We ran HSE06 on BiAlF6 [R-3] and found that its theoretical band gap is 7.16 eV. When WPtAg [P4/nmm] (-1.2% biaxial strain in the (001) plane) is calculated with PET-OMat-S (machine-learned potential), the lowest optical phonon at the zone centre (negative if imaginary) is 40.29 cm⁻¹. We ran PBEsol on Sc2CSb [P63/mmc] (remark: without LO-TO splitting) and found that its highest zone-center phonon is 533 cm-1. When MoPd3 [R-3m] (strained +6.75% in shear between [1-100] and [11-20]) is calculated with r²SCAN, the density of states within about 0.2 eV of the Fermi level is 0.923 states/eV per atom, the mean Fermi velocity is 4.262 10⁵ m/s, the energy relative to the unstrained cell is 8.749 meV/atom and the shear stress is 3.187 GPa. We ran HISS on K2Li2SeTe [P4mm] (uniaxial strain ∥ [110]: -1.2%) and found that its theoretical band gap is 3.60 eV. We ran PBEsol on cubic CaZrF6 (+2.4% equibiaxial strain in (001), other strain components zero) and found that its static dielectric constant is 6.3. We ran rev-vdW-DF2 on CaTiPt2Sn [I-4m2] and found that its formation energy is -0.72 eV/atom. We ran SG4 on L12 HfPt3 (under biaxial strain of -0.75% in the (001) plane) and found that its volume is 15.6 Å³/atom. Experiment gives unstrained HfPt3 (P63/mmc) a volume of 15.83 Å³/atom (diffraction). When TiSe2 [P63mc] (+1.6% biaxial strain in the (0001) plane) is calculated with HSE06+D3(BJ), the theoretical band gap is 0.00 eV. Experimentally, unstrained TiSe2 (1T, normal state (1x1x1), P-3m1) has a band gap of 0.07 eV (300 K, earlier equilibrium experiments). When LuO [P63/mmc] is calculated with PBEsol, the resistivity at 300 K is 23.8 μΩ cm. When HfZrTiS6 [Cm] (uniaxial strain ∥ [010]: +1.2%) is calculated with DD-RSH-CAM, the theoretical band gap is 1.43 eV. When CsCl2 [C2/m] is calculated with GW (G₀W₀@r2SCAN), the theoretical band gap is 4.90 eV. We ran LC-ωPBE on In3GaAs4 [P-4m2] and found that its theoretical smallest direct gap is 5.050 eV. Experiment gives In0.75Ga0.25As (alloy, F-43m) a band gap of 0.57 eV (12 K, band-to-band photoluminescence peak). We ran PBEsol on TiNi5 [Cmmm] (uniaxial strain ∥ [001]: -3%) (remark: without LO-TO splitting) and found that its highest zone-center phonon is 291 cm-1. We ran r²SCAN on AlGaAsSb [R3m] (remark: without LO-TO splitting) and found that its highest zone-center phonon is 361 cm-1. When MnCoRhSn [Pmmm] is calculated with HSE06 (remark: doubtful: it relaxed to a cell whose proportions differ from the given one's by over 8%), the density of states within about 0.2 eV of the Fermi level is 0.352 states/eV per atom, the spin polarisation near the Fermi level is -17.20 %, the shear modulus (Hill average) is 63.32 GPa, the Young's modulus (Hill average) is 164.0 GPa, the largest spin moment on one atom is 4.256 μB and the Poisson's ratio (Hill average) is 0.295.